Calculated properties

We ran r²SCAN on Au_Ag (9-fold site) in MgYAg in P31m (site fraction 1/9) and found that its density of electronic states g(E) within roughly 0.4 eV on either side of the Fermi level is 0.784 states/eV per atom. We ran GGA-PBE on the (100) surface of InGa4As5 in Imm2 (6.2 Å film) and found that its electron affinity χ is 4.57 eV. We ran r²SCAN on AlIn2Ga3Sb6 in P31m (remark: doubtful) and found that its Debye temperature ΘD from the average sound velocity is 238.7 K. We ran WC on an ilmenite-type NaNbO3(10-11) slab (17.9 Å slab) and found that its electron affinity χ is 2.57 eV. When a ThPd(001) slab in Pnma (8.7 Å slab) is calculated with r²SCAN, the γ_surf is 1.45 J m⁻². When a (100) slab of ordered Ta0.8Nb0.2C (approx. thickness: 9 Å, orientation: {211} (parent cubic basis), substitution: Ti for outermost Ta) is calculated with GGA-PBE, the density of electronic states g(E) within roughly 0.2 eV on either side of the Fermi level is 0.365 states/eV per atom, the spin polarization near the Fermi level is -12.92 % and the maximum site-projected spin moment is 0.164 μ_B. When Ag substituting for Cu (3-fold site) in covellite CuS in P63/mmc (4.17% Ag) is calculated with GGA-PBEsol, the density of electronic states g(E) within roughly 0.4 eV on either side of the Fermi level is 0.306 states/eV per atom. We ran GGA-PBE on ilmenite NaBiO3 in R-3 and found that its lattice parameter a is 5.673 Å and its unit-cell edge length c is 16.28 Å. In the lab, NaBiO3 (R-3) shows a = 5.567, c = 15.989 Å (diffraction). We ran PBE+D3(BJ) on a 2D sheet of ordered SnS0.5Se1.5 in P-3m1 (1 monolayer) and found that its cleavage energy Ecl is 0.36 J m⁻². We ran PET-OMat-S (machine-learned potential) on CoNiSi2 in P21 and found that its enthalpy of formation is -0.52 eV per atom. When neutral Vac_Ta in Na3TaS4 in P-43m (supercell size: 32 atoms) is calculated with DFT-LDA, the net μ_spin per cell is 5 μ_B and the maximum site-projected spin moment is 0.634 μ_B. When a Fe2Co3Al(110) slab in P4/mmm (6.1 Å slab) is calculated with GGA-PBE, the work function φ is 4.78 eV. When GeSb2S2Te2 in R3m is calculated with r²SCAN+rVV10, the volume per atom is 27.0 Å³/atom. When Y3Th in Pm-3m is calculated with r²SCAN (remark: doubtful), the Voigt-Reuss-Hill Poisson ratio ν_VRH is 0.269, the polycrystalline shear wave velocity is 1.874 km s⁻¹ and the Debye temperature ΘD from the average sound velocity is 194.1 K. When a Co2Pd(110) slab in I4/mmm (5.6 Å slab) is calculated with GGA-PBE, the net magnetic moment μ is 1.38 Bohr magnetons per atom. When neutral Vac_Sc in ordered Sc0.25Al0.75N in Pmm2 (32-atom simulation cell, with respect to the elemental phases) is calculated with r²SCAN (remark: doubtful: it includes the strain energy of another functional's geometry), the E_f is 8.82 eV. When ordered Hg0.5Zn0.5Te in R3m is calculated with PBE+D3 (remark: doubtful: it includes the strain energy of another functional's geometry), the enthalpy of formation is -0.24 eV per atom. We ran GGA-PBEsol on an ilmenite NiTiO3(0001) slab in R-3 (18.1 Å slab) (remark: not the ground state) and found that its work function φ is 6.74 eV. We ran SCAN on a LiBeAs(100) slab in P4/nmm (9.4 Å slab) and found that its theoretical bandgap is 1.38 eV. When ordered Mg0.125Cd0.125Zn0.75O in Pm is calculated with HSE06+D3(BJ), the theoretical bandgap is 2.33 eV. We ran GGA-PBEsol on a neutral S vacancy in zinc-blende CdS in F-43m (32-atom cell) and found that its average displacement of first-nearest-neighbor atoms away from the defect site is -0.419 Å and its maximum change in position of a host atom is 0.419 Å. When a 2D sheet of ordered InTe0.5Se0.25S0.25 in Cm (thickness of 2 layers) is calculated with PBEsol+D3 (remark: doubtful), the electron affinity χ is 4.16 eV. We ran r²SCAN on Nb_Zr in HfZr2AlC4 in Pmmm (25% Nb doping) and found that its density of electronic states g(E) within roughly 0.4 eV on either side of the Fermi level is 0.271 states/eV per atom. When W2MoS5Se in Cm is calculated with PET-OMat-S+D3(BJ) (machine-learned potential), the lowest zone-center optical phonon frequency (negative if imaginary) is 106.3 cm^-1. When YLuV2O8 in I-4m2 is calculated with GGA-PBE, the elastic stiffness coefficient c13 is 85.11 GPa, the elastic stiffness coefficient c33 is 297.4 GPa and the elastic stiffness coefficient c44 is 45.18 GPa. We ran r²SCAN on neutral Vac_Si (site 3 of 3) in SnSi5Ge6 in Pmm2 (24-atom simulation cell, with respect to the elemental phases) (remark: doubtful: it includes the strain energy of another functional's geometry) and found that its E_f is 2.95 eV. When an In4NP2As(11-20) slab in R3m (6.1 Å slab) is calculated with PET-OMat-S (machine-learned potential), the γ_surf is 0.50 J m⁻². When TiTa3Mo4 in Cmm2 is calculated with GGA-PBEsol, the enthalpy of formation is -0.07 eV per atom. We ran PW91 on a FeB-type TiSi(100) slab in Pnma (13.1 Å slab) and found that its work function φ is 2.71 eV. When an ordered Cd0.6Hg0.4Se0.2Te0.8(100) slab in I-4m2 (4.6 Å slab) is calculated with r²SCAN, the electron affinity χ is 3.73 eV. We ran GGA-PBEsol on L10 MnGa and found that its density of electronic states g(E) within roughly 0.2 eV on either side of the Fermi level is 0.482 states/eV per atom, its Fermi-surface average of vF is 5.044 10⁵ m/s, its spin polarization near the Fermi level is -30.01 % and its maximum site-projected spin moment is 2.530 μ_B. When a 2D sheet of SnPt2S6 in C2/m (thickness of 2 layers) is calculated with rev-vdW-DF2, the IP is 6.25 eV.